Ta5TiC6 (Cmmm), -1.5% uniaxial strain along [100]; DFT-PBEsol (remark: doubtful: the k-mesh, or the interpolation on it, may be too coarse); b: 13.27 angstrom; distance from tantalum to the closest atom in its first coordination shell: 2.178 angstrom; first-shell Ta bond distance (max.): 2.255 angstrom
As2O3 (Pccn); DFT-PBEsol (remark: doubtful); b: 12.37 angstrom
GaB3N2Sb2 (Pmm2, #25); rVV10 (remark: doubtful); b: 6.304 angstrom
BiNiSe3 (C2/m, #12), at 4.5 GPa; rVV10; b: 11.42 angstrom; c-axis length: 6.300 angstrom; mass density: 7.418 g/cm3; mean nearest-neighbour distance: 2.510 angstrom; ⟨d⟩ from the Bi site to its 5 NNs: 2.958 angstrom
niobium(V) oxide (Pbam, #55), -0.5% uniaxial strain along [010]; DFT-r2SCAN (remark: doubtful: two programs disagree under PBEsol); b: 12.30 angstrom
InAu7O4 (C2/m, #12); DFT-PBE; b: 6.605 angstrom; c-axis length: 9.967 angstrom; mass density: 11.03 g/cm3; conventional unit-cell parameter β: 100.1 deg
gallium (Cmce, #64), -4.5% biaxial strain in the (001) plane; DFT-PBEsol (remark: doubtful); b: 7.303 angstrom; c-axis length: 4.713 angstrom; first-shell Ga bond distance (max.): 2.718 angstrom [experiment: Ga (Cmce): a = 4.511, b = 7.645, c = 4.517 Å (diffraction, on the paper's own axes)]
lepidocrocite (HFeO2) (Cmcm), at 10 GPa; DFT-r2SCAN (remark: not the ground state; doubtful: the cell's symmetry or starting geometry may have kept it from a lower structure); b: 11.36 angstrom; mass density: 4.468 g/cm3; mean nearest-neighbour distance: 1.579 angstrom; dilatation ΔV/V: -5.763 % [experiment: HFeO2 (Cmcm): a = 3.08, b = 12.5, c = 3.87 Å (295 K, on the paper's own axes); HFeO2 (lepidocrocite, Cmcm) at ambient pressure: density = 4.09 g/cm³ (specific gravity)]
LiCH3O3 (Pna21, #33); r2SCAN+D3(BJ) (remark: doubtful); b: 6.235 angstrom [experiment: a = 9.974, b = 6.41, c = 4.833 Å (single crystal, 110 K, high-resolution single-crystal X-ray diffraction, on the paper's own axes)]
ZrMoSe4, two-dimensional crystal, +0.5% uniaxial strain in its plane, at right angles to a shortest lattice vector; DFT-PBEsol; b: 6.037 angstrom
germanium monoxide, two-dimensional crystal; DFT-PBEsol (remark: doubtful); b: 4.432 angstrom
VCSi (Fdd2), at 1.5 GPa; DFT-PBE (remark: doubtful); b: 6.926 angstrom
CuScF4 (Cmmm, #65), at 1 GPa; DFT-PBEsol (remark: doubtful); b: 7.220 angstrom
Ge2STe (Cm), +1% biaxial strain in the (001) plane; DFT-r2SCAN; b: 4.042 angstrom; c-axis length: 13.21 angstrom; mass density: 5.053 g/cm3; mean nearest-neighbour distance: 2.579 angstrom; distance from tellurium to the closest atom in its first coordination shell: 2.782 angstrom; first-shell Te bond distance (max.): 3.365 angstrom
manganese telluride (Cmcm, #63); DFT-PBEsol; b: 7.336 angstrom
SnTiO2Se (Pmm2, #25); DFT (LDA); b: 5.033 angstrom; ⟨d⟩ from the Se site to its 4 NNs: 2.624 angstrom
InCuO (Cmme); DFT-PBEsol (remark: doubtful); b: 8.508 angstrom; c-axis length: 4.038 angstrom
alpha-sodium hydroxide, started as Cmcm; DFT-PBE (remark: doubtful); b: 11.56 angstrom [experiment: b = 11.378 Å (294 K, X-ray diffraction, on the paper's own axes)]
TlGaTi2S6 (Pmm2, #25), -0.8% biaxial strain in the (001) plane; DFT-PBEsol (remark: doubtful); b: 9.341 angstrom; c-axis length: 5.214 angstrom; mean nearest-neighbour distance: 2.325 angstrom; distance from titanium to the closest atom in its first coordination shell: 2.123 angstrom; first-shell Ti bond distance (max.): 2.572 angstrom
LiPbAlBi2 (Pmmm, #47); DFT (LDA) (remark: doubtful); b: 4.671 angstrom
VNb2TaO8 (P2/m, #10); DFT-PBE (remark: doubtful); b: 2.961 angstrom; distance from vanadium to the closest atom in its first coordination shell: 1.978 angstrom; first-shell V bond distance (max.): 2.008 angstrom
alpha-bismuth triborate, -1.6% uniaxial strain along [001]; DFT-PBEsol (remark: doubtful); b: 5.175 angstrom [experiment: BiB3O6 (C2): a = 7.12, b = 4.995, c = 6.508 Å (four-circle X-ray diffraction, on the paper's own axes)]
β-rhenium tetrachloride (P2/c, #13); PBE+D3(BJ) (remark: doubtful); b: 6.535 angstrom [experiment: a = 6.362, b = 6.273, c = 12.165 Å (X-ray diffraction, on the paper's own axes)]
ordered Na0.5Li0.5C (Imm2, #44), +1% biaxial strain in the (010) plane; DFT-PBE; b: 5.073 angstrom; c-axis length: 6.034 angstrom; mass density: 1.434 g/cm3; mean nearest-neighbour distance: 1.824 angstrom; ε_⊥ (normal to the (010) plane): -0.469 %
Pb2CdWO6 (Imm2, #44); DFT-r2SCAN (remark: doubtful); b: 8.122 angstrom
sodium nickel oxide (Cmcm, #63), spins ferromagnetic; DFT-PBEsol (remark: doubtful); b: 5.314 angstrom
Pt3Cd3Sn2 (Pm, #6); DFT-PBEsol (remark: doubtful); b: 4.300 angstrom; c-axis length: 6.256 angstrom; first-shell Sn bond distance (max.): 2.928 angstrom
Li2CoCl4 (Cmmm), +1.6% uniaxial strain along [100]; DFT-PBEsol (remark: doubtful); b: 9.989 angstrom; c-axis length: 3.556 angstrom; distance from lithium to the closest atom in its first coordination shell: 2.505 angstrom; first-shell Li bond distance (max.): 2.544 angstrom [experiment: Li2CoCl4 (low temperature orthorhombic, Cmmm): a = 7.139, b = 10.19, c = 3.594 Å (3.5 K, neutron powder diffraction, on the paper's own axes)]
In2GeSiO7 (Cm, #8); DFT-PBEsol; b: 8.803 angstrom; c-axis length: 4.870 angstrom; mass density: 5.364 g/cm3; mean nearest-neighbour distance: 1.773 angstrom; conventional unit-cell parameter β: 101.5 deg
SiGeO4 (P1), at 4 GPa; DFT-r2SCAN (remark: doubtful); b: 7.285 angstrom
GeHfO4 (P21/m), +1.5% uniaxial strain along [100]; DFT-PBEsol (remark: doubtful: the cell may not be fully relaxed); b: 3.892 angstrom; c-axis length: 8.894 angstrom; mass density: 4.929 g/cm3; mean nearest-neighbour distance: 1.830 angstrom; distance from oxygen to the closest atom in its first coordination shell: 1.736 angstrom; first-shell O bond distance (max.): 2.111 angstrom
CuGaCl4 (Cmmm, #65); DFT-PBEsol (remark: doubtful); b: 8.898 angstrom